Simulation summary

crystal & space group & system & theory & remark & result & measured \\
\hline
GeSi3Ti4 & P2/m, monoclinic & neutral silicon-site vacancy (site 2 of 3), supercell of 32 atoms & PBEsol & - & average outward relaxation of the first-neighbor shell around the defect -0.018 Å; maximum host-atom displacement 0.105 Å & - \\
Al2Ir & P4/mmm & Ag substituting for Ir, 1 in 8 & PBE & - & near-Fermi-level density of states (DOS, window half-width ≈ 0.4 eV) 0.369 states/eV per atom & - \\
GeNiPtSi & P2_1/m, monoclinic & - & PBE & - & formation energy per atom -0.50 eV/atom & - \\
BiInSe2Te & R3m, rhombohedral & sheet, 2-layer stack & PBE+D3(BJ) & doubtful & electron affinity (EA) 4.95 eV & - \\
AgTi & P4/nmm, tetragonal & (110) surface plane, film thickness 6.0 Å & LDA & - & average nearest-neighbor distance 2.734 Å; distance between the top and bottom atomic planes of the slab 4.024 Å; min. internuclear distance 2.687 Å & - \\
Hf3VO8 & Cm & - & r²SCAN & doubtful & m_h* (harmonic average over directions) 7.330 mₑ & - \\
C3Ta2Ti & P-3m1, trigonal & (10-10) surface plane, film thickness 8.1 Å & PBEsol & - & surface energy per unit area 4.13 J/m^2 & - \\
Fe2Co & Fmmm & (100) surface, 4.3 Å film & PBE & - & magnetization M 2.48 Bohr magnetons per atom & - \\
AgCl6Li5 & C2/m, monoclinic & neutral lithium-site vacancy (site 1 of 3), supercell of 24 atoms & LDA & - & calculated largest spacing between adjacent energy levels near the Fermi level 3.678 eV; calculated gap between the highest occupied and lowest unoccupied levels 0.000 eV & - \\
rutile tin dioxide & P4_2/mnm, tetragonal & - & r²SCAN & - & calculated E_g (direct) 1.308 eV & band gap 3.7 eV (rutile) \\
MnZnTe2 & R3m & neutral Te-on-Mn antisite, 28-atom cell & PBEsol & not the ground state & net spin magnetization integrated over the cell 28 μ_B; maximum local spin moment 4.180 μ_B & - \\
gamma-nickel orthosilicate & - & - & PW91 & doubtful: it includes the strain energy of another functional's geometry & formation energy per atom -1.51 eV/atom & formation enthalpy -1390 kJ/mol (powder, 298.15 K) \\
alpha-tin monoxide & - & substitutional antimony impurity at the tin site, site fraction 1/16 & LDA & - & near-Fermi-level density of states (DOS, window half-width ≈ 0.4 eV) 0.067 states/eV per atom & - \\
TaSbO5 & Pm & - & mBJ & - & calculated largest spacing between adjacent energy levels near the Fermi level 2.502 eV; calculated gap between the highest occupied and lowest unoccupied levels 2.502 eV & - \\
copper & Fm-3m, cubic & neutral nitrogen interstitial, supercell of 27 atoms & PBE+D3 & - & near-Fermi-level density of states (DOS, window half-width ≈ 0.4 eV) 0.310 states/eV per atom & - \\
AsGaNiPd & Pmn2_1, orthorhombic & (100) surface plane, film thickness 7.0 Å & PBEsol & - & workfunction 4.75 eV & - \\